{"compound": "YOs₃AlSi", "space_group": "P6₃/mmc, hexagonal", "method": "PW91", "remark": "doubtful: it includes the strain energy of another functional's geometry", "energy of formation [eV/atom]": -0.33}
{"compound": "ScTaO₄", "space_group": "Cmmm, orthorhombic", "method": "r²SCAN", "remark": "doubtful: it includes the strain energy of another functional's geometry", "energy of formation [eV/atom]": -3.43}
{"compound": "In3AlAs4", "space_group": "P3m1", "method": "PW91", "remark": "doubtful: it includes the strain energy of another functional's geometry", "energy of formation [eV/atom]": -0.28}
{"compound": "K₆RhCrF₁₂", "space_group": "R-3m, rhombohedral", "method": "rSCAN", "remark": "doubtful: it includes the strain energy of another functional's geometry", "energy of formation [eV/atom]": -2.82}
{"compound": "HfNb₂N₃", "space_group": "P-3m1, trigonal", "method": "PET-MAD-S 1.6 (machine-learned potential)", "energy of formation [eV/atom]": -1.42}
{"compound": "Ti2NF2Br", "space_group": "Pmmm", "method": "LDA", "remark": "doubtful: it includes the strain energy of another functional's geometry", "energy of formation [eV/atom]": -2.45}
{"compound": "CsCaBr₂I", "space_group": "Pmma, orthorhombic", "method": "PBEsol+D3(BJ)", "energy of formation [eV/atom]": -2.18}
{"compound": "ordered Ta₀.₅Nb₀.₅SbO₅", "space_group": "Pm, monoclinic", "method": "r²SCAN", "remark": "doubtful: it includes the strain energy of another functional's geometry", "energy of formation [eV/atom]": -2.15}
{"compound": "CsPbI₃", "space_group": "Amm2, orthorhombic", "expt.": "CsPbI3 (Pnma): formation enthalpy = -538.9 kJ/mol (solution calorimetry in DMSO)", "method": "MACE-MPA-0 (machine-learned potential)", "energy of formation [eV/atom]": -1.18}
{"compound": "orthorhombic perovskite SmFeO₃", "expt.": "formation enthalpy = -1367 kJ/mol (compiled experimental thermochemistry)", "method": "PBE+U", "energy of formation [eV/atom]": -2.85}
{"compound": "La₃Ti₂ScO₉", "space_group": "P4/mmm, tetragonal", "method": "PBEsol", "energy of formation [eV/atom]": -3.33}
{"compound": "Cd₂AgBiO₄", "space_group": "Pmc2₁, orthorhombic", "method": "PBE", "energy of formation [eV/atom]": -0.85}
{"compound": "PbTe", "space_group": "Pm-3m, cubic", "expt.": "PbTe (Fm-3m): formation enthalpy = -70.7 kJ/mol (298 K)", "method": "PBE", "energy of formation [eV/atom]": -0.17}
{"compound": "Mg₂ZrGeO₆", "space_group": "R3, rhombohedral", "method": "LAK", "remark": "doubtful: it includes the strain energy of another functional's geometry", "energy of formation [eV/atom]": -2.90}
{"compound": "HgCePd", "space_group": "P-62m", "method": "LDA", "remark": "doubtful: it includes the strain energy of another functional's geometry", "energy of formation [eV/atom]": -0.61}
{"compound": "Heusler LiAg₂Sn", "method": "r²SCAN", "energy of formation [eV/atom]": -0.21}
{"compound": "GaAl₆As₆Bi", "space_group": "R3m, rhombohedral", "method": "optB88-vdW", "energy of formation [eV/atom]": -0.48}
{"compound": "LiPbGe", "space_group": "P6₃/mmc, hexagonal", "method": "r²SCAN", "energy of formation [eV/atom]": -0.02}
{"compound": "TiNbSe4", "space_group": "P-4m2", "method": "PBE", "energy of formation [eV/atom]": -0.58}
{"compound": "AsSbSeTe₂", "system": "ultrathin sheet", "method": "PBE", "energy of formation [eV/atom]": -0.07}
{"compound": "MgMnO₂", "space_group": "P4/mmm, tetragonal", "method": "PBEsol", "remark": "not the ground state", "energy of formation [eV/atom]": -1.72}
{"compound": "ordered W₀.₅Mo₀.₅SeTe", "system": "ultrathin sheet", "method": "PET-OMAD-S (machine-learned potential)", "energy of formation [eV/atom]": -0.34}
{"compound": "HfTe2I2", "system": "sheet", "method": "r²SCAN", "energy of formation [eV/atom]": -0.85}
{"compound": "SnHfO₄", "space_group": "Cmmm, orthorhombic", "method": "PBEsol", "energy of formation [eV/atom]": -2.70}
{"compound": "HfTaTe₄", "space_group": "P2/m, monoclinic", "method": "rev-vdW-DF2", "energy of formation [eV/atom]": -0.54}
{"compound": "CoIrGeSi", "space_group": "Pmn21", "method": "LDA", "energy of formation [eV/atom]": -0.49}
{"compound": "Cd₃SnS₂Te₂", "space_group": "P4/mmm, tetragonal", "method": "PET-OMat-S (machine-learned potential)", "energy of formation [eV/atom]": -0.32}
{"compound": "AgAlSeS", "space_group": "I2₁2₁2₁, orthorhombic", "method": "MACE-MPA-0 (machine-learned potential)", "energy of formation [eV/atom]": -0.69}
{"compound": "ordered Ga₁.₅Al₀.₅BN₃", "space_group": "Amm2, orthorhombic", "method": "vdW-DF", "remark": "doubtful: it includes the strain energy of another functional's geometry", "energy of formation [eV/atom]": -0.57}
{"compound": "VCo₆Ge₃Si₃", "space_group": "P6mm, hexagonal", "method": "PBEsol", "energy of formation [eV/atom]": -0.42}
{"compound": "La₄Zr₃O₁₂", "space_group": "R-3, rhombohedral", "method": "SCAN", "remark": "doubtful: it includes the strain energy of another functional's geometry", "energy of formation [eV/atom]": -3.86}
{"compound": "LuFe₂Pb₂", "space_group": "I4/mmm, tetragonal", "method": "SevenNet-0 (machine-learned potential)", "remark": "doubtful: it relaxed to a cell whose proportions differ from the given one's by over 8%", "energy of formation [eV/atom]": 0.10}